{"formula": "tetragonal HoPO4", "sg": "#141", "xc": "DFT (LDA)", "volume [A^3/atom]": 11.3, "expt.": "volume 11.86 Å³/atom (diffraction)"}
{"formula": "AlB2-type LuB2", "xc": "RPBE", "volume [A^3/atom]": 11.4, "expt.": "volume 11.26 Å³/atom (diffraction)"}
{"formula": "SrHfO3", "sg": "Pnma", "xc": "rVV10", "volume [A^3/atom]": 14.1}
{"formula": "YIG (Fe5Y3O12)", "xc": "r²SCAN+D3", "volume [A^3/atom]": 11.7, "expt.": "volume 11.84 Å³/atom (diffraction)"}
{"formula": "alpha-BeH2", "sg": "#72", "case": "on the r2SCAN structure", "xc": "AFQMC", "remark": "in a supercell of 54 atoms, carried to the infinite crystal by the RPA", "volume [A^3/atom]": 7.7, "expt.": "volume 8.09 Å³/atom (diffraction)"}
{"formula": "ulexite (NaCaB5O6(OH)6·5H2O)", "xc": "DFT (LDA)", "volume [A^3/atom]": 7.7, "expt.": "volume 8.61 Å³/atom (diffraction)"}
{"formula": "hexagonal Ce2O3", "xc": "r²SCAN+rVV10", "volume [A^3/atom]": 15.5, "expt.": "Ce2O3 (P321): volume 15.80 Å³/atom (diffraction)"}
{"formula": "Tl2CdSnSe4", "sg": "I-42m", "xc": "DFT (r2SCAN)", "volume [A^3/atom]": 28.9}
{"formula": "tetragonal Tl2TeBr6", "sg": "#128", "xc": "RPBE", "remark": "it relaxed far from the starting structure", "volume [A^3/atom]": 43.6, "expt.": "volume 33.10 Å³/atom (diffraction)"}
{"formula": "cubic intermetallic TmZn", "sg": "#221", "xc": "DFT (LDA)", "volume [A^3/atom]": 19.8, "expt.": "volume 21.70 Å³/atom (diffraction)"}
{"formula": "B2 AuEr", "xc": "RPBE", "volume [A^3/atom]": 23.4, "expt.": "volume 21.94 Å³/atom (diffraction)"}
{"formula": "orthorhombic barium thulium zinc oxide (BaTm2ZnO5)", "sg": "#62", "xc": "HSE06+D3", "volume [A^3/atom]": 12.9, "expt.": "volume 13.57 Å³/atom (diffraction)"}